* VGaAc2O6 [I4/m]: hybrid DFT (HSE06) max. atomic moment 1.50 μ_B, saturation magnetization 0.00 T, energy of the lowest non-ferromagnetic order relative to the ferromagnetic state -6 meV per magnetic atom
* kagome-staircase V2Ni3O8: r²SCAN+U (remark: the magnetic order is undecided) max. atomic moment 1.68 μ_B, saturation magnetization 0.17 T, energy of the lowest non-ferromagnetic order relative to the ferromagnetic state 0.0 meV per magnetic atom [experiment: ordered moment 2.4 μB (single crystal, for Ni, 0.1 K, single-crystal neutron diffraction)]